Calculations on V3Cr3Ge2 in R32 (+1.6% biaxial strain in the (0001) plane) with PBEsol yield an average volume per atom of 12.5 Å^3/atom.
Measurements on LiNbO3 (rhombohedral, R3c) find a formation enthalpy of -1342 kJ/mol (powder, 298 K, oxide melt solution calorimetry with thermochemical cycle). With HSE06, we obtain for LiNbO3 (lithium niobate) in R3m an E_form of -2.57 eV/atom.
Calculations on C7H3F2N in P21/m (at a pressure of 2 GPa) with PET-OMAD-S+D3(BJ) (machine-learned potential) (remark: without LO-TO splitting) yield a top zone-centre optical mode of 3159 cm^-1.
With r2SCAN, we obtain for CaScSn6 in P4/mmm an average volume per atom of 25.4 Å^3/atom.
With HSE06, we obtain for Ca2NbO3 in C2/m (remark: doubtful: a missing or small moment may come from starting with too little spin, or none) a calculated bandgap of 0.00 eV.
Calculations on GeSn4S7Se3 in P3m1 with HSE06 yield a calculated lowest direct band-gap energy E_dir of 1.309 eV.
Calculations on TaTi3P2 in I4mm with optB88-vdW yield an average volume per atom of 14.9 Å^3/atom.
Calculations on Li3VTe4 in P-43m with r²SCAN+SOC yield an E_form of -0.74 eV/atom.
With vdW-DF-C09, we obtain for TiPtTe4 in P2/m an electronic density of states near the Fermi level (within about 0.2 eV) of 0.604 states/eV per atom.
Calculations on Fe3CoMnNi in P4mm (-0.8% biaxial strain in the (001) plane) with PBEsol yield an out-of-plane strain ε⊥ for the (001) orientation of 1.371 %.
Calculations on Hf3VO8 in Pm with PET-OMat-S (machine-learned potential) (remark: doubtful) yield a bulk modulus K of 120 GPa.
With MACE-MPA-0 (machine-learned potential), we obtain for TiCo4Cu in F-43m (on the lattice of TiCo4Pt) a bulk modulus K of 165 GPa.
With HSE06, we obtain for ordered ScAs0.5Sb0.5 in P4/mmm (ordered P2/m structure with 67% unlike-atom pairs) a calculated bandgap of 0.00 eV.
Calculations on Ge5Si4C in Imm2 (biaxially strained by +3% in the (001) plane) with PBEsol yield an electronic density of states near the Fermi level (within about 0.2 eV) of 0.090 states/eV per atom, an E_strained − E_unstrained of 15.89 meV/atom and a mean biaxial stress (tension positive) of 4.327 GPa.
With WC, we obtain for ZnRhTe in F-43m (at the lattice parameters of MnRhTe) an electronic density of states near the Fermi level (within about 0.2 eV) of 0.468 states/eV per atom and an average vF of 6.349 10⁵ m/s.
Calculations on Sr5Co2TaO10 in P1 with r2SCAN yield a highest spin moment of any atom of 2.480 μB.
With r²SCAN+D3(BJ), we obtain for C10H2I2O2S2 in C2/c a calculated bandgap of 0.82 eV.
In experiments on unstrained Y2SiO5 (C2/c), the volume is 13.83 Å³/atom (diffraction). With r2SCAN, we obtain for X2-yttrium orthosilicate (biaxially strained by +1% in the (001) plane) an average volume per atom of 13.6 Å^3/atom.
With r2SCAN, we obtain for Cu2Mo2O7 in P-1 a harmonic average of the effective mass of holes over crystal directions of 1.894 m0, an isotropic shear modulus μ (Hill approximation) of 21.98 GPa, an isotropic Young's modulus in the Voigt–Reuss–Hill (VRH) scheme of 60.03 GPa, a ν (Hill average) of 0.365 and a longitudinal sound velocity vl (polycrystalline) of 4.411 km s⁻¹.
With LDA, we obtain for K2TeCl4I2 in I4/mmm a min. optical phonon freq. at Γ (imag. as negative) of -64.14 cm^-1.
With SG4, we obtain for In4Ga2P3As3 in P-4m2 a min. optical phonon freq. at Γ (imag. as negative) of 38.91 cm^-1.
With PBEsol, we obtain for IrNiSi4 in R-3m (+1.6% uniaxial deformation along [0001]) an average volume per atom of 14.3 Å^3/atom.
Calculations on Sc4RhCu2In in R-3m with PBEsol yield a calculated bandgap of 0.00 eV.
Experiment gives C4H12I4N2 (P-1) at ambient pressure a volume of 14.74 Å³/atom (295 K, diffraction). Calculations on C4H12I4N2 in P-1 (at a pressure of 4 GPa) with HSE06 yield an average volume per atom of 12.3 Å^3/atom.